r2SCAN+rVV10 gives LiIrSn$_4$ (space group #140) a K$_0$ of 85 GPa. r²SCAN predicts that LiNb$_3$O$_8$ (lithium triniobate) (space group #14) has a K$_0$ of 106 GPa. r2SCAN+rVV10 gives Ba$_2$GeN (space group #62) a K$_0$ of 39 GPa. r²SCAN gives WPt (space group #123) a K$_0$ of 319 GPa. r²SCAN predicts that Rb2CuTaS4 (space group Fddd) has a K$_0$ of 20 GPa. r2SCAN+rVV10 predicts that CaIrO3-type sodium magnesium fluoride has a K$_0$ of 75 GPa. Measurements on it find a bulk modulus of 54 GPa (powder, high-pressure XRD equation of state extrapolated to zero pressure). r2SCAN+rVV10 gives CsAuTe$_2$Se (space group #15) a K$_0$ of 18 GPa. r2SCAN+U+rVV10 predicts that NiGe(BO3)2 (space group R-3) has a K$_0$ of 200 GPa.